Q: What does HSE06 give for SnAl$_{2}$C (R-3m) (remark: doubtful: it includes the strain energy of another functional's geometry)?
A: The enthalpy of formation is 0.0 eV/atom.

Q: What does SevenNet-l3i5 (machine-learned potential) give for Cu$_{2}$ZnGeTe$_{4}$ (Aem2)?
A: The enthalpy of formation is -0.2 eV/atom.

Task: estimate the PBEsol result for Ir3Sn4 (C2/m).
Answer: DOS near E$_{F}$ (about ±0.2 eV) 0.552 states/eV per atom

Q: What does r2SCAN give for BaZnSb$_{2}$ (P4/nmm) (+0.8% equibiaxial strain in (001))?
A: The DOS near E$_{F}$ (about ±0.2 eV) is 0.127 states/eV per atom, the E$_{strained}$ − E$_{unstrained}$ is 1.054 meV per atom and the mean biaxial stress (tension positive) is 0.701 GPa.

Task: estimate the PBEsol result for Hf2PdC (Cmcm).
Answer: volume 15 Å^3/atom

Task: estimate the r2SCAN result for Ti3Sb (Pm-3n) (-2.4% biaxial strain in the (001) plane, other dimensions held).
Answer: DOS near E$_{F}$ (about ±0.2 eV) 1.518 states/eV per atom and mean biaxial stress (tension positive) -8.176 GPa

Q: What does AM05 give for HfGeO4 (Pmmn) (on the lattice of HfTiO4)?
A: The calculated minimum direct band gap is 0.944 eV.

Q: What does LDA give for magnesium orthogermanate (Fd-3m)?
A: The volume is 10 Å^3/atom.
As measured, it has a volume of 10.01 Å³/atom (diffraction).

Task: estimate the PBEsol result for Ir$_{3}$Pt$_{2}$Ag (Cm).
Answer: DOS near E$_{F}$ (about ±0.2 eV) 1.157 states/eV per atom

Task: estimate the PET-OMat-S (machine-learned potential) result for Lu$_{3}$TiSn$_{2}$N$_{2}$ (P3m1).
Answer: volume 18 Å^3/atom

Task: estimate the HSE03 result for MnNi4Au (P-1) (on the lattice of MnPd4Au).
Answer: calculated bandgap energy 0.0 eV

Task: estimate the r2SCAN+D3(BJ) result for C$_{6}$Cl$_{2}$As$_{2}$S$_{4}$ (P2$_{1}$/c).
Answer: mass per unit volume 2.425 g/cm^3, average nearest-neighbor distance 1.660 Å, lattice parameter along the a axis 3.498 Å, unit-cell edge length b 8.342 Å, lattice constant c 20.04 Å and conventional-cell β 99.61 degrees

Q: What does PBEsol+DMFT give for CuGa4MnSe8 (R3m) (+1.5% biaxial strain in the (0001) plane)?
A: The largest long-lived d-shell local moment in the paramagnetic state is 3.829 Bohr magnetons and the max. instantaneous d moment is 3.963 Bohr magnetons.

Q: What does OFR2 give for Mg6GaAl (P4/mmm)?
A: The enthalpy of formation is 0.0 eV/atom.

Q: What does LDA give for Pt$_{2}$Ni$_{3}$TiAl$_{6}$ (Amm2)?
A: The DOS near E$_{F}$ (about ±0.4 eV) is 0.473 states/eV per atom.

Q: What does SevenNet-l3i5 (machine-learned potential) give for ordered Sn$_{0.1875}$Ge$_{0.75}$Si$_{0.0625}$ (R3m) (-0.8% equibiaxial strain in (0001))?
A: The E$_{strained}$ − E$_{unstrained}$ is 0.936 meV per atom and the mean biaxial stress (tension positive) is -0.736 GPa.

Q: What does PBEsol give for Ba$_{2}$MnMoO$_{6}$ (Fm-3m) (under 10 GPa) (remark: doubtful)?
A: The net spin moment is 0.1 μ_B/atom.

Task: estimate the r2SCAN result for Bi$_{2}$Si$_{3}$O$_{9}$ (P6$_{3}$/m) (uniaxial strain ∥ [1-100]: -1.2%).
Answer: volume 14 Å^3/atom

Task: estimate the SOGGA result for SrCr2NiF8 (Cmmm).
Answer: net spin moment 0.7 μ_B/atom

Q: What does PBEsol give for V$_{2}$MoAl (P4$_{2}$/mmc)?
A: The reflectivity at 589 nm is 56.02 % and the index of refraction n for 193 nm light is 1.197.

Task: estimate the LDA result for CuSnCl3 (Pm).
Answer: volume 25 Å^3/atom

Task: estimate the HSEsol result for cubic Sr2NiWO6 (Fm-3m).
Answer: net spin moment 0.2 μ_B/atom

Task: estimate the r2SCAN+D3(BJ) result for NbPt$_{3}$S$_{3}$Se$_{5}$ (P3m1) (uniaxial strain ∥ [0001]: +0.75%).
Answer: lattice parameter along the a axis 3.595 Å, lattice constant c 22.34 Å, mass per unit volume 7.762 g/cm^3, average nearest-neighbor distance 2.479 Å, smallest first-neighbour distance of sulfur 2.409 Å and d$_{max}$ from S to its first coordination shell 2.410 Å

Q: What does PET-OMat-S (machine-learned potential) give for Sr$_{2}$TaNO$_{3}$ (Immm)?
A: The volume is 15 Å^3/atom.

Q: What does r2SCAN give for ordered TiW$_{0.5}$Mo$_{0.5}$Co$_{4}$ (P3m1) (remark: doubtful)?
A: The lattice parameter along the a axis is 4.715 Å, the lattice constant c is 7.688 Å, the mass per unit volume is 9.504 g/cm^3, the average nearest-neighbor distance is 2.451 Å, the smallest first-neighbour distance of cobalt is 2.312 Å and the d$_{max}$ from Co to its first coordination shell is 2.403 Å.

Q: What does PET-OMat-S (machine-learned potential) give for Co2Cu3Fe3 (Pm)?
A: The volume is 12 Å^3/atom.

Task: estimate the PBEsol result for IrCu$_{11}$ (P-62m) (-1.5% equibiaxial strain in (11-20)).
Answer: calculated bandgap energy 0.0 eV

Task: estimate the HISS+SOC result for ordered LaCuAl$_{0.5}$Ga$_{2.5}$ (Amm2) (uniaxial strain ∥ [001]: -2.4%).
Answer: DOS near E$_{F}$ (about ±0.2 eV) 0.309 states/eV per atom

Q: What does LDA give for K$_{2}$HfBr$_{5}$I (I4mm) (remark: doubtful: it includes the strain energy of another functional's geometry)?
A: The enthalpy of formation is -1.8 eV/atom.

Q: What does CAM-B3LYP give for carbon bisulfide (Cmce) (-2.4% equibiaxial strain in (001))?
A: The calculated bandgap energy is 7.1 eV.

Task: estimate the r2SCAN result for Hf$_{2}$Pd$_{3}$Au$_{4}$ (C2/m) (uniaxial strain ∥ [010]: +1.6%).
Answer: calculated bandgap energy 0.0 eV

Q: What does PET-OMAD-S (machine-learned potential) give for LaAuGa$_{6}$ (P4/mmm)?
A: The C$_{44}$ is 32.57 GPa and the VRH Poisson's ratio is 0.400.